{"compound": "PdPb2Zn", "space_group": "Pmm2", "method": "PBE", "average DOS within approximately ±0.2 eV of the Fermi level [states/eV per atom]": 0.377}
{"compound": "MnAs", "space_group": "Pnma", "method": "LDA", "average DOS within approximately ±0.2 eV of the Fermi level [states/eV per atom]": 0.544, "electron spin polarization in an energy window around E_F [%]": -50.78, "maximum spin magnetic moment on a single atom [μ_B]": 1.510, "measured": "MnAs (P63/mmc): ordered moment 3.3 μB (for Mn, at 4 K, by neutron diffraction)"}
{"compound": "Ru6MoNb", "space_group": "P4/mmm", "system": "biaxially strained by +3% in the (001) plane", "method": "LAK", "average DOS within approximately ±0.2 eV of the Fermi level [states/eV per atom]": 1.004}
{"compound": "NiTi3Si4", "space_group": "Pm", "system": "ε_[010] = +1%, uniaxial", "method": "LDA", "average DOS within approximately ±0.2 eV of the Fermi level [states/eV per atom]": 0.483, "elastic strain energy [meV atom⁻¹]": 0.227, "stress along the uniaxial loading direction (positive for tension) [GPa]": 0.605}
{"compound": "NiSiF6", "space_group": "P4/mmm", "method": "rev-vdW-DF2", "average DOS within approximately ±0.2 eV of the Fermi level [states/eV per atom]": 0.322, "electron spin polarization in an energy window around E_F [%]": -69.43, "maximum spin magnetic moment on a single atom [μ_B]": 1.063}
{"compound": "L12 MnNi3", "method": "PW91", "average DOS within approximately ±0.2 eV of the Fermi level [states/eV per atom]": 1.107, "electron spin polarization in an energy window around E_F [%]": 12.23, "maximum spin magnetic moment on a single atom [μ_B]": 2.989, "measured": "ordered moment 3.18 μB (powder, for Mn, ordered, W = 0.905, neutron diffraction)"}
{"compound": "Sn2Cu", "space_group": "Cmmm", "method": "PBEsol", "average DOS within approximately ±0.2 eV of the Fermi level [states/eV per atom]": 0.442}
{"compound": "IrCoMn", "space_group": "Imma", "method": "PBEsol", "remark": "not the ground state", "average DOS within approximately ±0.2 eV of the Fermi level [states/eV per atom]": 1.216, "electron spin polarization in an energy window around E_F [%]": -11.62, "maximum spin magnetic moment on a single atom [μ_B]": 3.631}
{"compound": "VTi4CN4", "space_group": "R3m", "method": "WC", "average DOS within approximately ±0.2 eV of the Fermi level [states/eV per atom]": 0.464}
{"compound": "WNbTe4", "system": "two-dimensional (2D) nanosheet", "method": "PBE", "average DOS within approximately ±0.2 eV of the Fermi level [states/eV per atom]": 0.663}
{"compound": "FeMnTe2", "system": "two-dimensional (2D) nanosheet, -1% in-plane uniaxial strain perpendicular to the shortest lattice vector", "method": "PBE", "average DOS within approximately ±0.2 eV of the Fermi level [states/eV per atom]": 0.606, "electron spin polarization in an energy window around E_F [%]": 52.12, "maximum spin magnetic moment on a single atom [μ_B]": 2.005}
{"compound": "HfV2CN2", "space_group": "P3m1", "method": "PBE", "average DOS within approximately ±0.2 eV of the Fermi level [states/eV per atom]": 0.635}